ZrPb (space group Pm-3m) was studied in DFT (LDA), where its near-Fermi-level density of states (DOS, window half-width ≈ 0.2 eV) equals 1.456 states/eV per atom.
A two-dimensional structure of PbSb2Te4 was studied in DFT (LDA), where its ionization energy equals 5.2 eV.
CaMnSe2 (space group I41/amd) was studied in DFT (LDA), where its magnetization M equals 0.0 μB/atom.
GeC (space group P-6m2) was studied in DFT-PBE, where its ⟨v_F⟩ equals 9.883 10⁵ m/s and its ΔE relative to Cm equals 837.9 meV/atom.
Within rev-vdW-DF2, CoGeH3 (space group Cmcm) (on the lattice of CoSnH3) (remark: doubtful) is found to have a magnetization M of 0.0 μB/atom.
Within DFT (LDA), BiAsSe2Te (space group R3m) is found to have an average electron effective mass of 0.11 m₀.
Within DFT-PBEsol, a sheet of BiSb3Te6 (+3% biaxial strain in its plane) (remark: doubtful: the k-points may have missed a band edge, or a crossing of bands) is found to have an ionization energy of 5.2 eV.
A sheet of Y2OSe2 (on the lattice of Bi2OSe2) was studied in DFT (r2SCAN), where its E_vac − E_CBM equals 4.2 eV.
LiCr2InF8 (space group I422) (+2.4% (001) biaxial strain) was studied in DFT-PBE, where its lattice parameter a equals 5.421 Å, its c-axis lattice parameter equals 10.31 Å, its density ρ equals 4.141 g/cm3, its average nearest-neighbour interatomic distance equals 2.042 Å, its minimum first-shell distance around In equals 2.252 Å and its longest In–X distance (X = first-shell neighbor) equals 2.252 Å.
TaNbN2 (space group P-6m2) (+1% (11-20) biaxial strain) was studied in PET-MAD-S 1.6 (machine-learned potential), where its frequency of the lowest Γ-point optical mode (negative values denote imaginary frequencies) equals 147.6 cm^-1.
Within WC, perovskite-type LaRh3B is found to have an average volume per atom of 15 Å^3/atom. When LaRh3B (Pm-3m) is measured, the volume is 15.42 Å³/atom (diffraction).
ZrTiSi2 (space group P2_1/m) (-0.5% (100) biaxial strain) was studied in DFT-PBE, where its near-Fermi-level density of states (DOS, window half-width ≈ 0.2 eV) equals 0.311 states/eV per atom, its E_strained − E_unstrained equals 0.851 meV/atom and its ⟨σ_∥⟩ (tension positive) equals -1.539 GPa.